First-principles data

Compound; Symmetry; System; Method; Volume [Å^3/atom]; experimental value
AgCuFe2Te4; Pm; -; r²SCAN; 28; -
Cs2KCoF6; Fm-3m; no spin; r²SCAN+U; 17; -
Nb5Se4; I4/m; -; r²SCAN+rVV10; 19; -
D022 NbPd3; -; -; r²SCAN; 15; volume = 14.90 Å³/atom (diffraction)
FeO; P-4m2; -; r²SCAN+U; 12; FeO (R-3m): volume = 10.04 Å³/atom (12 K, diffraction)
BeHfN2; P3m1; -; r²SCAN+rVV10; 10; -
Mn2AlO2(PO4); C2; -; r²SCAN+U; 12; -
Na4(O2)(OH)2; Cmce; -; r²SCAN+rVV10; 13; -
LiAuCl2; R-3m; -; r²SCAN; 21; -
InTaF6; Fm-3m; -; r²SCAN; 26; -
CoRh3; P6_3/mmc; -; r²SCAN; 13; -
ScFe2Co3; P4/mmm; -; r²SCAN; 13; -
GeTa2O6; Cc; -; GGA-PBE; 13; -
NaCuBe2As2; P4/nmm; -; HSEsol; 15; -
K3Pb4O6; R3; -; r²SCAN; 24; -
CoO2 (cobalt dioxide); Pna2_1; -; r²SCAN+U; 19; CoO2 (Cm): volume = 10.12 Å³/atom (diffraction)
cubic cesium lead chloride; Pm-3m; -; r²SCAN; 37; volume = 35.22 Å³/atom (diffraction)
Na2LuBiS4; P2/m; -; r²SCAN+rVV10; 22; -
CuBe2GaSe4; I-42m; -; r²SCANh; 19; -
NaNi2AlO6; C2/m; -; r²SCAN+rVV10; 10; -
NaLuW2O8 (sodium lutetium tungstate); I-4; -; r²SCAN; 12; -
Zr2Cu3Be14; R3m; -; r²SCAN; 10; -
Lu4Zr4O3; I4/mmm; no spin; r²SCAN; 18; -
As2O3 (arsenic trioxide); C2; -; r²SCAN+rVV10; 16; As2O3 (P21/c): volume = 16.34 Å³/atom (298 K, diffraction)